[PBE] orthorhombic PbCsCl₃ (Pnma, orthorhombic): crystallographic density Dx = 4.181 g/cm^3, mean nearest-neighbour distance = 3.000 Å, a-axis lattice constant = 9.565 Å, b-axis lattice constant = 4.496 Å, unit cell dimension c = 16.49 Å, first-shell ⟨d⟩ at the Cl site = 2.950 Å; vs experimental value: density 4.24 g/cm³ (orthorhombic, 298 K), a = 7.899, b = 11.246, c = 7.896 Å (orthorhombic perovskite (GdFeO3-type), 300 K, Pnma setting, powder XRD, on the paper's own axes)
[PBEsol] hexagonal diamond Si (P63/mmc), +4.5% biaxial strain in the (0001) plane: a-axis lattice constant = 3.996 Å, unit cell dimension c = 6.237 Å, crystallographic density Dx = 2.163 g/cm^3, mean nearest-neighbour distance = 2.377 Å, min. Si–1NN distance = 2.377 Å, maximum first-shell Si–neighbour separation r_max = 2.423 Å; vs experimental value: unstrained Si (α): density 2.33 g/cm³ (298 K); unstrained Si (δ, hP4, P63/mmc): a = 3.8, c = 6.28 Å (metastable, decompressed from β-Si)
[PBE] MnCdO₂ (C2/m, monoclinic), +1.6% uniaxial deformation along [100], cell otherwise fixed: computed energy band gap = 0.00 eV
[rev-vdW-DF2] SnPbCTe (R3m, rhombohedral): crystallographic density Dx = 7.727 g/cm^3, mean nearest-neighbour distance = 2.400 Å, a-axis lattice constant = 3.518 Å, unit cell dimension c = 28.00 Å, average of the 3 shortest interatomic distances from the Te site = 3.313 Å
[r2SCAN] Al2AsSb (R3m), -1% uniaxial strain along [11-20]: energy relative to the unstrained structure = 0.821 meV per atom, applied uniaxial stress (σ > 0 for tension) = -1.002 GPa
[r2SCAN] Sn₂Hf₄SiGeO₁₆ (P4̄m2, tetragonal), -0.8% axial strain in the [110] direction: energy relative to the unstrained structure = 0.306 meV per atom, applied uniaxial stress (σ > 0 for tension) = -0.900 GPa
[Stillinger-Weber (force field)] HgCd₅Se₂Te₄ (P3m1, trigonal): V/N = 31.7 Å3/atom
[PBEsol] YSc2N3 (C2/m): ΔE relative to the Immm configuration = -5.736 meV per atom
[HSE06@PBE] CsRbFCl (P4mm), +0.5% uniaxial strain along [110]: computed energy band gap = 6.21 eV
[PBE] AlSc₂InN₄ (P3m1, trigonal): computed minimum direct energy gap = 1.696 eV
[LDA] ZnPtSc₄ (C2/m, monoclinic): density of electronic states g(E) within roughly 0.2 eV on either side of the Fermi level = 1.454 states/eV per atom
[PBE] MoWGe₂Si₂ (Amm2, orthorhombic), +3% biaxial strain in (001), no Poisson relaxation: energy relative to the unstrained structure = 34.70 meV per atom, average in-plane stress (tensile positive) = 11.89 GPa
[SevenNet-l3i5 (machine-learned potential)] PbGe2SiO8 (C2), -0.5% uniaxial strain along [100]: V/N = 16.4 Å3/atom
[r2SCAN+rVV10] HfO₂ (Pca2₁, orthorhombic) (remark: doubtful: it includes the strain energy of another functional's geometry): relative energy (fluorite-type polymorph taken as zero) = -57.08 meV per atom
[r2SCAN] BiSi₃ (Im3̄m, cubic): V/N = 20.9 Å3/atom
[SevenNet-l3i5 (machine-learned potential)] AlV₄Te₈ (F4̄3m, cubic): formation energy from the elements = -0.40 eV/atom
[PBE+D3(BJ)] AlBN₂ (P6̄m2, hexagonal): V/N = 11.1 Å3/atom
[PBEsol] In3PAsSb (Imm2): incompressibility = 54 GPa
[SevenNet-l3i5 (machine-learned potential)] AgLaO₃ (R3̄c, rhombohedral), starting from the R3̄c structure: lowest optical phonon frequency at Γ (imaginary shown as negative) = -68.41 cm^-1
[HSE06] hexagonal-diamond Ge (P6₃/mmc, hexagonal), ε_biax = -2% in the (0001) plane: computed energy band gap = 0.20 eV
[PET-MAD-S 1.6 (machine-learned potential)] Zn₂GeSiN₄ (Pc, monoclinic), ε_biax = +1.5% in the (010) plane: V/N = 11.0 Å3/atom
[PBEsol] NbN (Fm-3m) (remark: without LO-TO splitting): top zone-centre optical mode = 406 cm^-1
[PBE0@PBE] Ga₂PAs (P4̄m2, tetragonal), [110]–[001] shear strain: +0.75%: computed minimum direct energy gap = 2.270 eV; vs experimental value: GaP0.5As0.5 (alloy, F-43m): smallest direct gap 2.04 eV (polycrystal, 1e+17 carriers per cm³, 300 K, electroreflectance)
[PBEsol] ZnMg (P6₃/mmc, hexagonal), ε_biax = -2% in the (0001) plane: V/N = 17.1 Å3/atom